Calculations on W2ZnCaO8 (space group #82) with HSE06 yield a theoretical band gap of 4.33 eV.

Calculations on Mg2SrSe3 (space group #71) with SG4 yield an energy of formation of -1.41 eV/atom.

With PBEsol, we obtain for Al2PtW (space group #123) (remark: without LO-TO splitting) a top optical phonon of 378 cm-1.

Calculations on Al3Ni2Rh (space group #123) with LDA yield a density of states within about 0.2 eV of the Fermi level of 0.368 states/eV per atom.

Calculations on ScGe2 (space group Cmcm) (+1% biaxial strain in the (001) plane) with HSE06 yield a volume of 18.5 Å³/atom.

Calculations on GaAl2Ag3Sc3Li3 (space group #44) with r2SCAN yield a highest zone-centre vibration of the computed cell of 397.9 cm⁻¹ and an energy of mixing from LiScAgAl and LiScAgGa in the F-43m structure of -0.018 meV/atom.

With HSE12s, we obtain for Si2S3O (space group #5) (ε_biax = +1% in the (010) plane) a lowest optical phonon at the zone centre (negative if imaginary) of 101.2 cm⁻¹.

With HSE06+D3, we obtain for 3R-gallium(II) selenide (uniaxially strained by -0.8% along [11-20]) (remark: without LO-TO splitting) a top optical phonon of 313 cm-1. Experimentally, unstrained GaSe (γ, R3m) has a highest zone-centre phonon of 307.4 cm⁻¹ (single crystal, 298 K, A1 mode, Raman scattering).

With GW (G0W0@r²SCAN), we obtain for HfSn3O8 (space group I-42m) a theoretical band gap of 3.51 eV.

With r2SCAN, we obtain for Fe3Ge (space group Fm-3m) (+2% biaxial strain in the (110) plane) a volume of 12.1 Å³/atom. In the lab, unstrained Fe3Ge (P63/mmc) shows a volume of 12.21 Å³/atom (diffraction).

With AFQMC, we obtain for SrLi2Se2 (space group #164) a cohesive energy of 3.842 eV/atom.

Calculations on TiNiIn (space group P63/mmc) (on the lattice of TiPtIn) with r²SCAN+rVV10 yield a theoretical band gap of 0.00 eV.

With HSE06, we obtain for FeV2 (space group #15) (lattice fixed to that of Mn2Fe) a density of states within about 0.2 eV of the Fermi level of 0.505 states/eV per atom.

Calculations on ReAlGe (space group P4/nmm) with PET-OMAD-S (machine-learned potential) yield a lowest optical phonon at the zone centre (negative if imaginary) of 116.7 cm⁻¹.

With PBEsol, we obtain for beta-magnesium silver antimonide (space group #129) ((100) biaxial strain, ε_∥ = +2.25%, ε_⊥ = 0) a lowest optical phonon at the zone centre (negative if imaginary) of 34.20 cm⁻¹.

Calculations on Ga3AlSe2S2 (space group #6) with rVV10 yield an energy of formation of -0.70 eV/atom.